Computed values

DFT-r2SCAN gives Zr₆Ni₂₀P₁₃ in P-6 a mean linear thermal expansion coefficient at room temperature within the full quasi-harmonic approximation (r2SCAN) of 11.6 ppm/°C and a percentage of the positive CTE contribution offset by negative-Grüneisen modes at room temperature (r2SCAN) of 0.00 %.
DFT-r2SCAN gives Sr₂RuH₆ in Fm-3m a mean linear thermal expansion coefficient at room temperature within the full quasi-harmonic approximation (r2SCAN) of 18.4 ppm/°C and a percentage of the positive CTE contribution offset by negative-Grüneisen modes at room temperature (r2SCAN) of 0.00 %.
DFT-r2SCAN gives NdCoSi3 in I4mm a mean linear thermal expansion coefficient at room temperature within the full quasi-harmonic approximation (r2SCAN) of 11.1 ppm/°C and a percentage of the positive CTE contribution offset by negative-Grüneisen modes at room temperature (r2SCAN) of 0.00 %.
DFT-r2SCAN gives Ca2OsH6 in Fm-3m a mean linear thermal expansion coefficient at room temperature within the full quasi-harmonic approximation (r2SCAN) of 18.3 ppm/°C and a percentage of the positive CTE contribution offset by negative-Grüneisen modes at room temperature (r2SCAN) of 0.00 %.
DFT-r2SCAN predicts that CaNi4B in P6/mmm has a mean linear thermal expansion coefficient at room temperature within the full quasi-harmonic approximation (r2SCAN) of 12.0 ppm/°C and a percentage of the positive CTE contribution offset by negative-Grüneisen modes at room temperature (r2SCAN) of 0.00 %.
DFT-r2SCAN predicts that Ti3MoGa2 in P-3m1 has a mean linear thermal expansion coefficient at room temperature within the full quasi-harmonic approximation (r2SCAN) of 8.6 ppm/°C, a percentage of the positive CTE contribution offset by negative-Grüneisen modes at room temperature (r2SCAN) of 0.00 %, a minimum eigenvalue of the thermal expansion tensor at room temperature calculated with r2SCAN of 7.8 ppm/°C and a highest linear thermal expansivity over all directions at room temperature from r2SCAN of 9.3 ppm/°C.
DFT-r2SCAN predicts that CaPdBi in Pnma has a mean linear thermal expansion coefficient at room temperature within the full quasi-harmonic approximation (r2SCAN) of 18.7 ppm/°C and a percentage of the positive CTE contribution offset by negative-Grüneisen modes at room temperature (r2SCAN) of 0.00 %.
DFT-r2SCAN gives orthorhombic BeSiN2 in Pna21 a mean linear thermal expansion coefficient at room temperature within the full quasi-harmonic approximation (r2SCAN) of 3.5 ppm/°C and a percentage of the positive CTE contribution offset by negative-Grüneisen modes at room temperature (r2SCAN) of 0.00 %.
r²SCAN+rVV10 predicts that Heusler ScPd₂Sn in Fm-3m has a mean linear thermal expansion coefficient at room temperature within the full quasi-harmonic approximation (r2SCAN) of 17.5 ppm/°C and a percentage of the positive CTE contribution offset by negative-Grüneisen modes at room temperature (r2SCAN) of 0.00 %.
DFT-r2SCAN gives NbBO₄ in I4₁/amd a mean linear thermal expansion coefficient at room temperature within the full quasi-harmonic approximation (r2SCAN) of 3.4 ppm/°C and a percentage of the positive CTE contribution offset by negative-Grüneisen modes at room temperature (r2SCAN) of 3 %.
DFT-r2SCAN predicts that perovskite SrBiO₃ has a mean linear thermal expansion coefficient at room temperature within the full quasi-harmonic approximation (r2SCAN) of 11.7 ppm/°C and a percentage of the positive CTE contribution offset by negative-Grüneisen modes at room temperature (r2SCAN) of 0.00 %.
DFT-r2SCAN gives 6H-Ba₃Cr₂MoO₉ a mean linear thermal expansion coefficient at room temperature within the full quasi-harmonic approximation (r2SCAN) of 10.3 ppm/°C and a percentage of the positive CTE contribution offset by negative-Grüneisen modes at room temperature (r2SCAN) of 0.00 %.
r²SCAN+rVV10 predicts that Ba₂Bi₂O₂Te₃ in C2/m has a mean linear thermal expansion coefficient at room temperature within the full quasi-harmonic approximation (r2SCAN) of 17.4 ppm/°C and a percentage of the positive CTE contribution offset by negative-Grüneisen modes at room temperature (r2SCAN) of 0.00 %.
DFT-r2SCAN predicts that Au₂RhIn in P4/mmm has a mean linear thermal expansion coefficient at room temperature within the full quasi-harmonic approximation (r2SCAN) of 16.4 ppm/°C, a percentage of the positive CTE contribution offset by negative-Grüneisen modes at room temperature (r2SCAN) of 0.00 %, a minimum eigenvalue of the thermal expansion tensor at room temperature calculated with r2SCAN of 14.0 ppm/°C and a highest linear thermal expansivity over all directions at room temperature from r2SCAN of 14.7 ppm/°C.
DFT-r2SCAN gives cubic CaAuBi a mean linear thermal expansion coefficient at room temperature within the full quasi-harmonic approximation (r2SCAN) of 18.4 ppm/°C and a percentage of the positive CTE contribution offset by negative-Grüneisen modes at room temperature (r2SCAN) of 0.00 %.
DFT-r2SCAN gives GaAl₇O₁₂ in R-3 a mean linear thermal expansion coefficient at room temperature within the full quasi-harmonic approximation (r2SCAN) of 5.9 ppm/°C and a percentage of the positive CTE contribution offset by negative-Grüneisen modes at room temperature (r2SCAN) of 0.00 %.
DFT-r2SCAN predicts that WC-type osmium monoboride has a mean linear thermal expansion coefficient at room temperature within the full quasi-harmonic approximation (r2SCAN) of 4.6 ppm/°C and a percentage of the positive CTE contribution offset by negative-Grüneisen modes at room temperature (r2SCAN) of 0.00 %.
DFT-r2SCAN gives YZr₄N₄ in I4/m a mean linear thermal expansion coefficient at room temperature within the full quasi-harmonic approximation (r2SCAN) of 6.7 ppm/°C and a percentage of the positive CTE contribution offset by negative-Grüneisen modes at room temperature (r2SCAN) of 0.00 %.
DFT-r2SCAN gives B₆As (boron subarsenide) in R-3m a mean linear thermal expansion coefficient at room temperature within the full quasi-harmonic approximation (r2SCAN) of 3.2 ppm/°C and a percentage of the positive CTE contribution offset by negative-Grüneisen modes at room temperature (r2SCAN) of 1 %. Measurements on B6As (R-3m) find a linear thermal expansion coefficient of 5.1 10⁻⁶/K (298 to 1280 K, synchrotron X-ray powder diffraction).